1. Ba2ZrPbO6 (Fm-3m), -2% biaxial strain in the (111) plane: PBEsol atomic volume 14.7 Å³ per atom
2. ScPb2VO6 (Amm2): PET-MAD-S 1.6 (machine-learned potential) (remark: without LO-TO splitting) ω_max(Γ) 825 cm⁻¹
3. quartz-type GaPO4, ε_biax = +1% in the (0001) plane: CHGNet 0.3.0 (machine-learned potential) atomic volume 14.1 Å³ per atom [measured: unstrained GaPO4 (P3121): volume 12.74 Å³/atom (293 K, diffraction)]
4. Cs2AgCrCl6 (P-3m1), ε = +2% along [11-20], all other strain components zero: PBE net magnetic moment μ 0.30 μB per atom
5. Sc2YAl3O9 (Cmmm), under 6 GPa: PBE calculated Eg 1.66 eV
6. cubic BaTiO3 (Pm-3m), +2% uniaxial strain along [001]: LDA calculated minimum direct band gap 1.772 eV [measured: unstrained BaTiO3 (Pm-3m): band gap 3.41 eV (thermal gap from high-temperature equilibrium conductivity (above 600 C), conductivity minimum vs PO2)]
7. SrAl2TiO6 (Imm2): RPBE calculated minimum direct band gap 2.145 eV
8. BaCr4Bi12 (Immm): PBE highest spin moment of any atom 3.150 Bohr magnetons
9. PdNiGeSi (P4mm): PBEsol stiffness matrix element C33 301.7 GPa, stiffness matrix element C44 77.73 GPa, VRH Poisson's ratio 0.376
10. TiSn3O8 (Pmmm): r²SCAN (remark: doubtful: it includes the strain energy of another functional's geometry) ΔEf -2.01 eV per atom
11. TiWTe8 (P422), on the lattice of HfWTe8: PBEsol DOS near EF (about ±0.2 eV) 0.311 states/eV per atom
12. 8H-ZnS: HSE06@PBE calculated minimum direct band gap 3.179 eV [measured: band gap 3.83 eV (8H)]